Simulation summary

1. chalcopyrite ZnGeP$_{2}$ [I$\bar{4}$2d], Pt incorporated on the Ge sublattice (Pt$_{\mathrm{Ge}}$), 1 in 8: MS-B86bl calculated widest gap near the Fermi level 0.551 eV, calculated gap between filled and empty levels 0.000 eV; vs experimental value: undoped ZnGeP2 (chalcopyrite, I-42d): band gap = 2.2 eV (298 K)
2. P$_{2}$WO$_{8}$, Si incorporated on the P sublattice (Si$_{\mathrm{P}}$) in a sheet, 1 in 6: HSE (remark: doubtful: differences from other cells or methods may come from unequal k-meshes, smearings or other settings) calculated widest gap near the Fermi level 1.908 eV, calculated gap between filled and empty levels 1.908 eV, largest spin moment on one atom 0.718 μB
3. ZrNbSe$_{4}$, Sb incorporated on the Zr sublattice (Sb$_{\mathrm{Zr}}$) in a sheet, 1 in 6: HSE calculated widest gap near the Fermi level 0.389 eV, calculated gap between filled and empty levels 0.000 eV
4. monoclinic ZrO$_{2}$ [P2$_{1}$/c], Ni incorporated on the Zr sublattice (Ni$_{\mathrm{Zr}}$), 1 in 8: SOGGA calculated widest gap near the Fermi level 2.358 eV, calculated gap between filled and empty levels 0.946 eV; vs experimental value: undoped ZrO2 (monoclinic, P21/c): band gap = 5.83 eV (direct)
5. Cs$_{5}$F$_{4}$Cl [C2/m]: optB88-vdW calculated widest gap near the Fermi level 5.187 eV, calculated gap between filled and empty levels 5.187 eV
6. delafossite LaCuO$_{2}$ [R$\bar{3}$m], Na incorporated on the Cu sublattice (Na$_{\mathrm{Cu}}$), 1 in 8: HSE calculated widest gap near the Fermi level 3.932 eV, calculated gap between filled and empty levels 3.932 eV
7. LiNbO3-type ZnGeO$_{3}$ [R3c], Cd incorporated on the Zn sublattice (Cd$_{\mathrm{Zn}}$), 1 in 8: HSE calculated widest gap near the Fermi level 3.563 eV, calculated gap between filled and empty levels 3.563 eV
8. CdGa$_{2}$O$_{4}$ [P$\bar{4}$2m], Ge incorporated on the Ga sublattice (Ge$_{\mathrm{Ga}}$), 1 in 8: LDA calculated widest gap near the Fermi level 1.255 eV, calculated gap between filled and empty levels 0.000 eV; vs experimental value: undoped CdGa2O4 (Fd-3m): band gap = 3.5 eV (powder, diffuse reflectance)
9. Al4N3P [Pm], neutral P-on-Al antisite (site 2 of 4), 32-atom cell: DD-PBE0 calculated widest gap near the Fermi level 2.064 eV, calculated gap between filled and empty levels 2.064 eV
10. orthorhombic ZnSiN2 [Pna21], Ni substituting for Si, 1 in 8: WC calculated widest gap near the Fermi level 1.974 eV, calculated gap between filled and empty levels 0.000 eV
11. Al$_{6}$C$_{3}$N$_{2}$ [R$\bar{3}$m], Te incorporated on the N sublattice (Te$_{\mathrm{N}}$), 1 in 8: HSE calculated widest gap near the Fermi level 0.404 eV, calculated gap between filled and empty levels 0.000 eV
12. ZrSnSe$_{4}$ [Cmc2$_{1}$], P incorporated on the Se sublattice (P$_{\mathrm{Se}}$) (site 4 of 4), 1 in 24: MVS calculated widest gap near the Fermi level 0.636 eV, calculated gap between filled and empty levels 0.000 eV
13. Ag2Cd4Tl2S7Cl [P1], middle pair: HSE calculated widest gap near the Fermi level 1.224 eV, calculated gap between filled and empty levels 1.224 eV
14. KTlS$_{3}$ [Cc], N incorporated on the S sublattice (N$_{\mathrm{S}}$) (next to 2 S), 1 in 18: r²SCAN calculated widest gap near the Fermi level 1.016 eV, calculated gap between filled and empty levels 1.016 eV
15. AgSe$_{2}$NbO$_{7}$ [Cmcm]: ωB97X calculated widest gap near the Fermi level 7.850 eV, calculated gap between filled and empty levels 7.850 eV; vs experimental value: band gap = 3.12 eV (powder, 295 K, diffuse reflectance)
16. PbCdS$_{2}$ [P1]: N12 calculated widest gap near the Fermi level 1.088 eV, calculated gap between filled and empty levels 1.088 eV
17. TiVMo2O10 [P4]: PBE0 (remark: doubtful) calculated widest gap near the Fermi level 3.366 eV
18. In2S3, Br substituting for S (site 3 of 3) in a sheet, 1 in 12: LDA calculated widest gap near the Fermi level 1.404 eV, calculated gap between filled and empty levels 0.000 eV
19. SiO$_{2}$ [C2], Se incorporated on the Si sublattice (Se$_{\mathrm{Si}}$) (site 4 of 4), 12.5% Se: HSE calculated widest gap near the Fermi level 5.613 eV, calculated gap between filled and empty levels 5.613 eV; vs experimental value: undoped SiO2 (amorphous): band gap = 8.9 eV (approximate)
20. FrLiWO$_{4}$ [I$\bar{4}$]: r2SCAN0 calculated widest gap near the Fermi level 6.941 eV, calculated gap between filled and empty levels 6.941 eV
21. InAl$_{3}$P$_{3}$Sb [R3m], Zn incorporated on the Al sublattice (Zn$_{\mathrm{Al}}$) (next to 4 P), 1 in 12: optPBE-vdW (remark: doubtful: the moment doesn't fit the electron count, so bands are partly filled on this k-mesh) calculated widest gap near the Fermi level 0.618 eV, calculated gap between filled and empty levels 0.000 eV
22. KSnFBr$_{2}$ [P2$_{1}$/m], neutral Br-site vacancy (V$_{\mathrm{Br}}$) (5-fold site), 30-atom cell: r²SCAN calculated widest gap near the Fermi level 1.550 eV, calculated gap between filled and empty levels 0.894 eV
23. In$_{4}$GaAl$_{3}$N$_{8}$ [Pm], Sc incorporated on the In sublattice (Sc$_{\mathrm{In}}$) (site 2 of 4), 1 in 8: optPBE-vdW calculated widest gap near the Fermi level 1.252 eV, calculated gap between filled and empty levels 1.252 eV
24. Pb$_{7}$Se$_{5}$Te$_{2}$ [C2/m]: HSE calculated widest gap near the Fermi level 0.804 eV, calculated gap between filled and empty levels 0.804 eV
25. Mg$_{3}$WO$_{6}$ [R$\bar{3}$], Mo incorporated on the W sublattice (Mo$_{\mathrm{W}}$) (site 1 of 2), 1 in 4: HISS calculated widest gap near the Fermi level 4.753 eV, calculated gap between filled and empty levels 4.753 eV
26. Fe$_{3}$Al$_{2}$Si$_{3}$ [P$\bar{1}$]: HSE calculated widest gap near the Fermi level 1.061 eV, calculated gap between filled and empty levels 1.061 eV; vs experimental value: band gap = 0.18 eV (polycrystal, Arrhenius plot of resistivity)
27. Mg$_{3}$Cd$_{3}$S$_{4}$Te$_{2}$ [P3m1]: HSE calculated widest gap near the Fermi level 0.874 eV, calculated gap between filled and empty levels 0.874 eV
28. BiSbSe$_{2}$Te [P$\bar{1}$], I incorporated on the Se sublattice (I$_{\mathrm{Se}}$) (next to 2 Bi and 1 Sb), 1 in 12: HSE06+D3(BJ) calculated widest gap near the Fermi level 0.745 eV, calculated gap between filled and empty levels 0.000 eV; vs experimental value: undoped BiSbSe2Te (alloy, R-3m): band gap = 0.16 eV (300 K, onset of infrared transmittance)
29. melilite-type Ba$_{2}$FeGe$_{2}$O$_{7}$, neutral O-site vacancy (V$_{\mathrm{O}}$) (next to 1 Ge), 48-atom cell: HSE (remark: doubtful) calculated widest gap near the Fermi level 2.301 eV
30. Ba$_{2}$CaSeO$_{6}$ [Fm$\bar{3}$m]: PBE0 calculated widest gap near the Fermi level 5.235 eV, calculated gap between filled and empty levels 5.235 eV
31. wurtzite MgSe [P63mc], I substituting for Se, 1 in 36: r²SCAN calculated widest gap near the Fermi level 3.277 eV, calculated gap between filled and empty levels 0.000 eV; vs experimental value: undoped MgSe (zinc blende, F-43m): band gap = 4.05 eV (300 K)
32. AgBC$_{4}$N$_{4}$ [P$\bar{4}$3m]: HSE calculated widest gap near the Fermi level 5.828 eV, calculated gap between filled and empty levels 5.828 eV